DFT results

compound & space group & system & theory & remark & result & experiment \\
\hline
WMoSe4 & C2/m & sheet, 2 layers & PBE+D3(BJ) & - & electron affinity 3.84 eV & - \\
zinc-blende GaSb & - & neutral Ga_Sb center, periodic cell with 32 atoms & DFT (PBE) & - & mean outward shift of the defect site's first shell of neighbours -0.175 Å; largest shift of a host atom 0.175 Å & - \\
HfWO4 & Cmmm & (010) surface, 6.9 Å film & DFT (PBEsol) & - & surface energy 0.95 J/m2 & - \\
Fe3Co5 & Pmm2 & - & DFT (PBE) & - & lattice constant a 2.822 Å; lattice constant b 4.004 Å; lattice constant c 8.026 Å & - \\
TiVS4 & P-3m1 & neutral Ti vacancy, under -2.4% of biaxial strain in the (0001) plane, 24-atom cell, from the pure elements & DFT-LDA & doubtful: it includes the strain energy of another functional's geometry & defect formation energy 7.05 eV & - \\
monoclinic NbGaSi2 & P21 & (001) surface, 5.0-Å-thick slab & DFT (PBE) & doubtful: it includes the strain energy of another functional's geometry & surface energy 0.83 J/m2 & - \\
chalcopyrite CuInS2 & I-42d & (110) surface, 5.9 Å film & CHGNet 0.3.0 (machine-learned potential) & - & surface energy 0.21 J/m2 & - \\
orthorhombic LaSO & Cmce & (110) surface, 10.7-Å-thick slab & r2SCAN meta-GGA & - & mean distance to the nearest neighbour 2.217 Å; distance between the film's outermost nuclei 9.973 Å; shortest distance between two atoms 2.090 Å & - \\
In2GaAlO6 & R3 & neutral Ga vacancy, 40-atom cell & DFT (PBE) & - & net spin moment of the cell 2.999 μB; largest spin moment on one atom 0.377 μB & - \\
orthorhombic GaAl3Sb2As2 & Cmm2 & - & PET-OMAD-S (machine-learned potential) & - & volume 25.8 Å³/atom & - \\
monoclinic AlGaIn2Sc4N8 & Cm & - & WC & - & energy of formation -1.35 eV/atom & - \\
beta-InSe & - & atomically thin sheet, thickness of 3 layers & PBE+D3(BJ) & - & electron affinity 4.69 eV & InSe (layered, R3m): electron affinity 4.45 eV (few layers) \\
orthorhombic VTiO4 & Cmmm & - & DFT (PBEsol) & - & volume 10.0 Å³/atom & - \\
trigonal Ni2Co & P-3m1 & (0001) surface, 18.0-Å-thick slab & DFT (PBEsol) & - & net moment 1.00 μB/atom & - \\
monoclinic PtSnS4 & C2/m & atomically thin sheet, thickness of 3 layers & HSE06 hybrid DFT & - & calculated smallest direct gap 1.907 eV & - \\
IrPd2NiGe2 & P21/m & (010) surface, 5.7 Å film & r2SCAN meta-GGA & - & density of states within about 0.2 eV of the Fermi level 0.519 states/eV per atom & - \\